DFT results

When ordered Rb₀.₅Na₀.₅H [P4/mmm, No. 123] is calculated with r²SCAN, the a-axis lattice constant is 3.927 angstrom and the c lattice constant is 5.563 angstrom.

We ran GGA-PBE on Ga₃Nb₃N₈ [Pm, No. 6] and found that its a-axis lattice constant is 8.177 angstrom, its unit cell dimension b is 3.343 angstrom and its c lattice constant is 8.232 angstrom.

When a 2D sheet of WTe₂ is calculated with GGA-PBEsol, the a-axis lattice constant is 3.437 angstrom, the unit cell dimension b is 6.247 angstrom and the separation of the outermost nuclei along the surface normal is 4.167 angstrom.

When Na₂MnCl₄ [Pbam, No. 55] is calculated with GGA-PBEsol, the a-axis lattice constant is 6.897 angstrom, the unit cell dimension b is 11.76 angstrom, the c lattice constant is 3.810 angstrom, the volumetric mass density is 2.608 g/cm3, the mean nearest-neighbour distance is 2.579 angstrom and the smallest interatomic separation is 2.454 angstrom. When it is measured, a = 6.93, b = 11.86, c = 3.86 Å (diffraction, on the paper's own axes) and the density is 2.53 g/cm³ (Sr2PbO4 type, single crystal, flotation in toluene).

When HfTe₂ [P-3m1, No. 164] is calculated with PBE+D3(BJ), the a-axis lattice constant is 3.888 angstrom and the c lattice constant is 6.568 angstrom. When it is measured, a = 3.949, c = 6.651 Å (octahedral, metal-rich sample).

We ran GGA-PBE on NiGe [Pmmn, No. 59] and found that its a-axis lattice constant is 3.288 angstrom, its unit cell dimension b is 3.344 angstrom, its c lattice constant is 4.863 angstrom, its volumetric mass density is 8.158 g/cm3, its mean nearest-neighbour distance is 2.382 angstrom and its smallest interatomic separation is 2.382 angstrom.

We ran GGA-PBE on Sn substituting for Bi in Bi2O2Se [I4/mmm] (1 in 10) and found that its a-axis lattice constant is 3.915 angstrom, its c lattice constant is 12.37 angstrom, its mean dopant–neighbour distance over the 4 closest atoms is 2.246 angstrom and its ΔV/V (per-atom volumes) is -0.898 %.

We ran rev-vdW-DF2 on 1T-PtSe₂ [P-3m1, No. 164] (under +1.5% of biaxial strain in the (0001) plane) and found that its a-axis lattice constant is 3.830 angstrom and its c lattice constant is 4.896 angstrom. Experiment gives unstrained PtSe2 (1T, P-3m1) a = 3.728, c = 5.081 Å.

We ran GGA-PBEsol on Au substituting for Zn in Cu2ZnSnS4 [I-4] (1 in 4) and found that its a-axis lattice constant is 5.382 angstrom, its c lattice constant is 10.86 angstrom, its mean dopant–neighbour distance over the 4 closest atoms is 2.446 angstrom and its ΔV/V (per-atom volumes) is 0.843 %.

We ran r²SCAN on β-Si3N4 [P63/m] and found that its a-axis lattice constant is 7.606 angstrom and its c lattice constant is 2.906 angstrom. Experiment gives Si3N4 (P63/m) a = 7.61, c = 2.91 Å (β).

We ran GGA-PBEsol on orthorhombic WP₂ and found that its a-axis lattice constant is 3.151 angstrom, its unit cell dimension b is 11.14 angstrom, its c lattice constant is 4.956 angstrom, its volumetric mass density is 9.386 g/cm3, its mean nearest-neighbour distance is 2.265 angstrom and its smallest interatomic separation is 2.160 angstrom. Experimentally, it has a = 3.165, c = 4.973 Å (beta, orthorhombic, Cmc21 setting, on the paper's own axes) and a density of 9.17 g/cm³ (MoP2 type).

When TiSnS₂Se₂ [Pm, No. 6] is calculated with PBE+D3(BJ), the a-axis lattice constant is 5.876 angstrom, the unit cell dimension b is 3.538 angstrom, the c lattice constant is 6.447 angstrom, the volumetric mass density is 4.815 g/cm3, the mean nearest-neighbour distance is 2.507 angstrom and the β angle of the conventional unit cell is 90.37 °.

We ran GGA-PBEsol on ScZn3 [P63/mmc] and found that its a-axis lattice constant is 5.806 angstrom and its c lattice constant is 4.315 angstrom.

We ran GGA-PBEsol on EuPtGa₃ [Fmm2, No. 42] and found that its a-axis lattice constant is 6.022 angstrom, its unit cell dimension b is 6.029 angstrom, its c lattice constant is 10.60 angstrom, its volumetric mass density is 9.595 g/cm3, its mean nearest-neighbour distance is 2.612 angstrom and its mean nearest-neighbour (NN) distance of gallium for a coordination number of 4 is 2.575 angstrom.

When face-centered cubic Au is calculated with GGA-PBE, the a-axis lattice constant is 4.154 angstrom. Measurements on Au (Fm-3m) find a = 4.07 Å (cubic).

When Hf₂P₃I₃ [Pm, No. 6] is calculated with PBE+D3(BJ), the a-axis lattice constant is 5.870 angstrom, the unit cell dimension b is 3.805 angstrom, the c lattice constant is 9.086 angstrom and the β angle of the conventional unit cell is 96.84 °.